Simulation summary

optPBE-vdW predicts that orthorhombic Ag3Cu3Pt (Cmcm) (+1% isotropic strain within the (100) plane) has a mean atomic volume of 15.3 A^3/atom. r2SCAN meta-GGA gives Y2BiTe (R-3m) a mean atomic volume of 30.5 A^3/atom. r2SCAN+D3(BJ) predicts that monoclinic LaGdH2I4 (C2/m) has a net spin moment of 0.88 μ_B/atom. r2SCAN meta-GGA gives orthorhombic Ta3W2Mo3 (Immm) (uniaxially strained by +2.4% along [010]) a mean atomic volume of 16.6 A^3/atom. DFT (PBEsol) gives rhombohedral Al7Sb5As2 (R3m) (under 3 GPa) a mean atomic volume of 26.2 A^3/atom. r2SCAN meta-GGA gives tetragonal CdMnSi (P4/nmm) (in the MgMnSi lattice) a D(E) averaged from about 0.2 eV below to about 0.2 eV above EF of 0.540 states/eV per atom, an electron spin polarization in an energy window around EF of -23.19 %, an arithmetic mean of the Voigt and Reuss shear moduli of 43.04 GPa, an E_Hill of 105.1 GPa, an elastic constant C11 of 104.6 GPa and an elastic constant C12 of 14.62 GPa. r2SCAN meta-GGA gives orthorhombic Cu2CdGeSe2Te2 (Fmm2) (uniaxially strained by -0.8% along [100]) a mean atomic volume of 25.8 A^3/atom. HSE06 hybrid DFT predicts that wurtzite-stannite copper cadmium germanium sulfide has a lattice parameter along the a axis of 7.736 Å, a b of 6.579 Å, a c-axis length of 6.316 Å, a density of 4.549 g/cm3, a mean distance to the closest neighbouring atom of 2.290 Å and a smallest first-neighbour distance of sulfur of 2.228 Å. As measured, it has a = 7.705 Å (powder X-ray diffraction, on the paper's own axes) and a density of 4.6 g/cm³ (orthorhombic, from X-ray cell).